Benchmark for Y2CuO4 (I4/mmm)

Lattice constant a: calculated: DFT (PBEsol) 3.826 Å | experiment: 3.86 Å (powder, X-ray diffraction)
Lattice constant c: calculated: DFT (PBEsol) 11.55 Å | experiment: 11.72 Å (powder, X-ray diffraction)